Calculated properties

| Formula | Symmetry | Case | Functional | Remark | Result | measured |
|---|---|---|---|---|---|---|
| 3C-SiC | - | - | vdW-DF3-opt2 | - | longitudinal velocity of sound 12.1 km/s; S-wave velocity V_S 7.68 km/s; θ_D 1140 K | longitudinal speed of sound = 11.2 km/s (cubic), Debye temperature = 1200 K (3C); SiC (phase not stated): transverse speed of sound = 7.3 km/s |
| L12 ZrRh₃ | - | - | HSEsol | - | isotropic modulus of rigidity 144 GPa; E_iso 363 GPa; ν (polycrystalline) 0.264; elastic stiffness c11 401 GPa; elastic stiffness c12 185 GPa; elastic stiffness c13 185 GPa | - |
| CaFe4Sb12 | Im-3 | - | hybrid DFT (HSE06) | - | Fe spin moment 2.18 Bohr magnetons | - |
| RbCuZrSe3 | Cmcm | - | DFT (PBE) | - | E_form -1.14 eV/atom | - |
| transjordanite (Ni₂P) | - | - | DFT (PBEsol) | - | mean atomic volume 10.8 Å³/atom | volume = 11.17 Å³/atom (diffraction) |
| B20 RuGe | - | - | r²SCAN-L | - | E_form -0.21 eV/atom | - |
| full-Heusler Ru₂VGe | - | - | PBE+D3 | - | a 5.962 Å | - |
| K₂Ca(CO₃)₂ | R-3m | - | HSE06+D3 | - | isotropic modulus of rigidity 24.7 GPa; E_iso 64.6 GPa; ν (polycrystalline) 0.306; elastic stiffness c11 135 GPa; elastic stiffness c12 44.2 GPa; elastic stiffness c13 33.1 GPa | - |
| LaVI5O16 | P21/c | - | r²SCAN+rVV10 | - | mean atomic volume 15.0 Å³/atom | volume = 15.52 Å³/atom (293 K, diffraction) |
| Sr₂Bi₂O₅ (strontium bismuth oxide) | Pnma | - | PBE+D3 | - | a 14.325 Å; unit-cell parameter b 6.195 Å; c-axis length 7.647 Å | a = 14.293, b = 6.172, c = 7.651 Å (XRD, on the paper's own axes) |
| Si-I | - | - | r²SCAN+D3 | - | longitudinal velocity of sound 9.01 km/s; S-wave velocity V_S 5.43 km/s; θ_D 657 K | longitudinal speed of sound = 8.98 km/s (cubic, 0 K), transverse speed of sound = 5.84 km/s, Debye temperature = 645 K (diamond, 300 K) |
| Cd₄As₂Br₃ | Pa-3 | on the r2SCAN+rVV10 structure | HISS | - | calculated minimum direct energy gap 2.20 eV | - |
| D022 VNi3 | I4/mmm | - | RPBE | - | V spin moment 0.00 Bohr magnetons; Ni spin moment 0.00 Bohr magnetons | - |
| Cr₂N (chromium nitride) | P-31m | - | DFT (PBEsol) | - | mean atomic volume 9.3 Å³/atom | volume = 9.97 Å³/atom (diffraction) |
| TlTiO(PO4) | Pna21 | - | HSEsol | - | mean atomic volume 13.6 Å³/atom | volume = 13.72 Å³/atom (293 K, diffraction) |
| perovskite BaZrS₃ | Pnma | - | B3LYP | - | a 7.220 Å; unit-cell parameter b 10.117 Å; c-axis length 7.104 Å | a = 7.064, b = 9.984, c = 7.022 Å (powder X-ray diffraction, on the paper's own axes) |
| helvine (Be₃Mn₄Si₃O₁₂S) | - | - | MS2 | - | E_form -2.37 eV/atom | - |
| L21-Ni₂TiAl | - | - | DFT (PBEsol) | - | Ni spin moment 0.00 Bohr magnetons | - |
| Cr₂GeC MAX phase | - | - | optB86b-vdW | in its own antiferromagnetic order | net magnetic moment μ 0.00 Bohr magnetons per atom | - |
| modified-fluorite RuO₂ | - | - | HSE06+D3 | - | a 4.821 Å | a = 4.859 Å (time-of-flight neutron powder diffraction) |
| BiMn2O5 | Pbam | - | PBE+D3 | - | E_form -1.65 eV/atom | - |
| Tl₂BiP₂S₇ | C2/c | - | hybrid DFT (HSE06) | - | a 23.473 Å; unit-cell parameter b 6.792 Å; c-axis length 19.256 Å; angle β between lattice vectors a and c 120.05 degrees | - |
| In₂BP₃O₁₂ | P6₃/m | on the r2SCAN structure | GLLB-SC | - | calculated E_g 7.25 eV | - |
| Cs2AgVS4 | Fddd | - | HSEsol | - | calculated minimum direct energy gap 2.63 eV | - |